DFT results

We ran HSE06@PBE on tetragonal SrCaAu4O8 (space group I-4, tetragonal) and found that its computed widest gap near the Fermi level is 3.333 eV and its computed gap between filled and empty levels is 3.333 eV.
We ran DFT (PBEsol) on a substitutional P impurity at the S site (3-fold site) in orthorhombic copper antimony disulfide (CuSbS2) (space group Pnma, orthorhombic) (substitution level 1/16) (remark: doubtful: the moment doesn't fit the electron count, so bands are partly filled on this k-mesh) and found that its computed widest gap near the Fermi level is 0.474 eV and its computed gap between filled and empty levels is 0.000 eV. In experiments on undoped CuSbS2 (Pnma), the band gap is 1.4 eV (powder, diffuse reflectance).
When a neutral Zr vacancy (site 1 of 2) in HfZr3O8 (space group I-42m) (24-atom cell) is calculated with LAK, the computed widest gap near the Fermi level is 4.407 eV and the computed gap between filled and empty levels is 0.000 eV.
We ran DFT (PBEsol) on a substitutional Al impurity at the Si site (next to 2 Ge and 2 Si) in tetragonal ordered Si0.5Ge0.5 (space group I-4m2, tetragonal) (substitution level 1/15) and found that its computed widest gap near the Fermi level is 0.355 eV and its computed gap between filled and empty levels is 0.000 eV. In the lab, Si0.5Ge0.5 (alloy, amorphous) shows an optical gap of 1.43 eV (film, hydrogenated a-Si,Ge:H, about 50 at.% Ge, magnetron sputtered, Tauc plot).
When hexagonal lanthanum oxysulfide is calculated with WC, the computed widest gap near the Fermi level is 2.943 eV and the computed gap between filled and empty levels is 2.943 eV.
When orthorhombic In6P5As (space group C222, orthorhombic) is calculated with PBE0@PBE, the computed widest gap near the Fermi level is 1.687 eV and the computed gap between filled and empty levels is 1.687 eV.
When a neutral missing O atom (next to 5 Mg and 1 Mn) in monoclinic Mg3MnO4 (space group C2/m, monoclinic) (periodic cell with 32 atoms) is calculated with DFT (LDA), the computed widest gap near the Fermi level is 0.795 eV and the computed gap between filled and empty levels is 0.795 eV.
We ran PBE+D3 on rhombohedral Sb2Se2Te (space group R3m, rhombohedral) ((0001) biaxial strain, ε_∥ = +2%) and found that its computed widest gap near the Fermi level is 0.225 eV and its computed gap between filled and empty levels is 0.225 eV.